DFT results

## antifluorite Be₂B
r²SCANh results
rigidity modulus μ of the isotropic aggregate: 114 GPa
isotropic Young's modulus: 272 GPa
isotropic Poisson's ratio: 0.197
elastic tensor component C11: 261 GPa
elastic tensor component C12: 94.0 GPa
elastic tensor component C13: 94.0 GPa
lab value: shear modulus = 130 GPa (ceramic, contains BeO and BeB2 impurities, some porosity)

## chalcopyrite ZnGeP2 (space group I-42d)
OFR2 results
rigidity modulus μ of the isotropic aggregate: 52.6 GPa
isotropic Young's modulus: 130 GPa
isotropic Poisson's ratio: 0.235
elastic tensor component C11: 130 GPa
elastic tensor component C12: 55.8 GPa
elastic tensor component C13: 58.4 GPa

## hcp Y (space group P6₃/mmc, #194)
B3LYP results
rigidity modulus μ of the isotropic aggregate: 26.1 GPa
isotropic Young's modulus: 64.2 GPa
isotropic Poisson's ratio: 0.231
elastic tensor component C11: 82.6 GPa
elastic tensor component C12: 28.6 GPa
elastic tensor component C13: 18.0 GPa
lab value: shear modulus = 25.5 GPa (α), Young's modulus = 64.8 GPa (hcp), Poisson's ratio = 0.243 (298 K), C11 = 77.9 GPa (hcp, single crystal, 300 K), C12 = 29.3 GPa (hexagonal, single crystal, 75 K), C13 = 21 GPa

## orthorhombic Bi₂S₃
vdW-DF3-opt2 results
rigidity modulus μ of the isotropic aggregate: 20.3 GPa
isotropic Young's modulus: 51.9 GPa
isotropic Poisson's ratio: 0.277
elastic tensor component C11: 50.0 GPa
elastic tensor component C12: 25.4 GPa
elastic tensor component C13: 21.7 GPa
lab value: Young's modulus = 41.5 GPa

## MgIn₂S₄ (space group Imma, #74)
PBE0 results
rigidity modulus μ of the isotropic aggregate: 29.8 GPa
isotropic Young's modulus: 79.0 GPa
isotropic Poisson's ratio: 0.327

## Cr₂GeC MAX phase
LAK results
rigidity modulus μ of the isotropic aggregate: 90.5 GPa
isotropic Young's modulus: 223 GPa
isotropic Poisson's ratio: 0.230
elastic tensor component C11: 270 GPa
elastic tensor component C12: 93.2 GPa
elastic tensor component C13: 69.6 GPa
lab value: shear modulus = 80 GPa (211 MAX phase), Young's modulus = 245 GPa, Poisson's ratio = 0.29 (211 MAX phase)

## YCu₂ (space group Imma, #74)
r²SCAN+rVV10 results
rigidity modulus μ of the isotropic aggregate: 19.2 GPa
isotropic Young's modulus: 54.0 GPa
isotropic Poisson's ratio: 0.402
elastic tensor component C11: 141 GPa
elastic tensor component C12: 67.8 GPa
elastic tensor component C13: 98.8 GPa

## α-NiS (space group P6₃/mmc, #194)
r²SCAN0 results
rigidity modulus μ of the isotropic aggregate: 54.3 GPa
isotropic Young's modulus: 140 GPa
isotropic Poisson's ratio: 0.289
elastic tensor component C11: 194 GPa
elastic tensor component C12: 78.0 GPa
elastic tensor component C13: 63.7 GPa

## monoclinic ZnWO₄
optB88-vdW results
rigidity modulus μ of the isotropic aggregate: 51.8 GPa
isotropic Young's modulus: 139 GPa
isotropic Poisson's ratio: 0.344
elastic tensor component C11: 220 GPa
elastic tensor component C12: 104 GPa
elastic tensor component C13: 115 GPa

## Ti₃SiC₂ (space group P6₃/mmc, #194)
optB88-vdW results
rigidity modulus μ of the isotropic aggregate: 137 GPa
isotropic Young's modulus: 330 GPa
isotropic Poisson's ratio: 0.201
elastic tensor component C11: 361 GPa
elastic tensor component C12: 90.0 GPa
elastic tensor component C13: 102 GPa
lab value: shear modulus = 133.6 GPa (298 K, ultrasonic sound velocity), Young's modulus = 339 GPa, Poisson's ratio = 0.2 (298 K)

## HoMnO3 (space group P63cm)
B3LYP results
rigidity modulus μ of the isotropic aggregate: 81.6 GPa
isotropic Young's modulus: 210 GPa
isotropic Poisson's ratio: 0.288
elastic tensor component C11: 233 GPa
elastic tensor component C12: 106 GPa
elastic tensor component C13: 126 GPa

## rock-salt LiCl (space group Fm-3m)
HSE06 results
rigidity modulus μ of the isotropic aggregate: 22.1 GPa
isotropic Young's modulus: 54.4 GPa
isotropic Poisson's ratio: 0.231
elastic tensor component C11: 55.9 GPa
elastic tensor component C12: 22.6 GPa
elastic tensor component C13: 22.6 GPa
lab value: shear modulus = 19.23 GPa (NaCl structure, polycrystal, 298 K, Voigt-Reuss-Hill average of single-crystal constants, from single-crystal elastic constants), Young's modulus = 47.97 GPa (NaCl structure, polycrystal, 298 K, Voigt-Reuss-Hill average of single-crystal constants, from single-crystal elastic constants), Poisson's ratio = 0.248 (rock salt, 295 K, Hill average of single-crystal constants, ultrasonic pulse), C11 = 49.4 GPa (rock-salt, single crystal, 298 K), C12 = 22.8 GPa (rock-salt, single crystal, 298 K)